| Crystal | Space group | Case | Method | Remark | Result | measured |
|---|---|---|---|---|---|---|
| orthorhombic La2Au4Ga3Si | C222 | substitutional indium impurity at the gold site (site 1 of 3), substituted fraction x = 1/12 | r²SCAN | - | substitutional energy 0.25 eV | - |
| monoclinic Ag6Sn5 | C2/c | - | r²SCAN+D3(BJ)-ATM | - | N(E) within ~0.4 eV of EF 0.356 states/eV per atom | - |
| tetragonal Hf5Mn4Ru | P4/mmm | (110) facet, film 8.9 angstroms in thickness | HSE | - | magnetic moment 1.16 μ_B/atom | - |
| monoclinic ordered GaAs0.6Sb0.4 | Cm | substitutional germanium impurity at the antimony site, substituted fraction x = 1/6 | HSE | - | computed largest spacing between adjacent energy levels near the Fermi level 0.477 eV; computed energy of the lowest unoccupied state relative to the highest occupied state 0.000 eV | GaAs0.6Sb0.4 (alloy, F-43m): band gap 0.95 eV (298 K, E0 transition; flash-evaporated films and bulk samples, optical measurement) |
| hexagonal NbRuGe | P-6m2 | (11-20) facet, film 4.2 angstroms in thickness | HSE12 | - | computed band gap 0.00 eV | - |
| Ti4CO5 | P-1 | neutral O vacancy (site 3 of 3), 30-atom cell, from the pure elements | HSE | doubtful: it includes the strain energy of another functional's geometry | ΔEf 5.31 eV | - |
| Cd5Zn3Se6Te2 | R3m | - | HSE | - | computed largest spacing between adjacent energy levels near the Fermi level 0.626 eV; computed energy of the lowest unoccupied state relative to the highest occupied state 0.626 eV | - |
| monoclinic Ta2CoSi2 | C2/m | - | SevenNet-0 (machine-learned potential) | without LO-TO splitting | maximum zone-center phonon frequency (no LO-TO splitting) 434 cm-1 | - |
| Sn4Si4CGe7 | Cm | - | GGA-PBEsol | - | bulk modulus K 69 GPa | - |
| trigonal Pd6Ge2Sb | P31m | substitutional aluminum impurity at the antimony site, substituted fraction x = 1/6 | r²SCAN | doubtful | substitutional energy -1.52 eV | - |
| trigonal CaBe2P2 | P-3m1 | (11-20) facet, film 9.3 angstroms in thickness | GGA-PBEsol | - | computed band gap 1.09 eV | - |
| NiAs-type MgTe | P6_3/mmc | substitutional strontium impurity at the magnesium site, substituted fraction x = 1/24 | vdW-DF2 | - | computed largest spacing between adjacent energy levels near the Fermi level 0.888 eV; computed energy of the lowest unoccupied state relative to the highest occupied state 0.888 eV | undoped MgTe (phase not stated): band gap 3.49 eV |
| trigonal Ga7AlN6As2 | P3m1 | substitutional silicon impurity at the gallium site (site 4 of 7), substituted fraction x = 1/21 | r²SCAN | - | a 3.356 angstrom; cell length c 22.40 angstrom; mean nearest-neighbor distance dNN of the dopant site 1.799 angstrom; relative change in volume per atom 0.140 % | - |
| CdSnO2 | P21/m | (001) surface, 15.3 Å film | r²SCAN+D3(BJ)-ATM | doubtful: it includes the strain energy of another functional's geometry | γ_surf 0.78 J/m² | - |
| monoclinic ordered Ge0.2Si0.8C | C2 | - | SCAN | - | computed largest spacing between adjacent energy levels near the Fermi level 1.037 eV; computed energy of the lowest unoccupied state relative to the highest occupied state 1.037 eV | - |
| orthorhombic ordered GaP0.4As0.6 | Imm2 | - | GFN1-xTB (tight binding) | - | atomic volume 23.3 Å³ per atom | - |
| tetragonal Hf2VIn | P4/mmm | substitutional tantalum impurity at the vanadium site, substituted fraction x = 1/8 | r²SCAN | - | a 3.407 angstrom; cell length c 6.835 angstrom; ⟨d⟩ from the doped site to its 8 NNs 2.897 angstrom; relative change in volume per atom 0.809 % | - |
| rhombohedral K4PdAs2 | R-3m | (0001) facet, film 9.2 angstroms in thickness | r²SCAN | - | work function Φ 2.31 eV | - |
| YbPb3 | Pm-3m | - | HSE | doubtful | average Fermi velocity 6.599 10⁵ m/s | - |
| Ta2Ru3Si2 | R3m | neutral Si-on-Ru antisite (site 1 of 3), 28-atom cell, from the pure elements | DFT-LDA | doubtful | ΔEf 3.38 eV | - |
| hexagonal Zr3CoNi2Al3 | P-62m | (10-10) facet, film 17.6 angstroms in thickness | r²SCAN+rVV10 | - | γ_surf 2.46 J/m² | - |
| rhombohedral Ba3V2O8 | R-3m | substitutional titanium impurity at the vanadium site, substituted fraction x = 1/4 | r²SCAN | doubtful: the cells may differ in a second way, such as a distortion that only some of them made, so their differences needn't come from the stated change | computed largest spacing between adjacent energy levels near the Fermi level 3.995 eV; computed energy of the lowest unoccupied state relative to the highest occupied state 0.000 eV | undoped Ba3V2O8 (R-3m): band gap 3.57 eV (powder, UV-vis diffuse reflectance) |
| cubic ZrS2 | Fd-3m | (001) facet, film 5.1 angstroms in thickness | r²SCAN+SOC | doubtful: it includes the strain energy of another functional's geometry | γ_surf 0.54 J/m² | - |
| Zr3Se4Te2 | - | neutral selenium monovacancy (site 2 of 2) in a sheet, 27 atoms/cell | DFT-LDA | - | work function Φ 5.00 eV | - |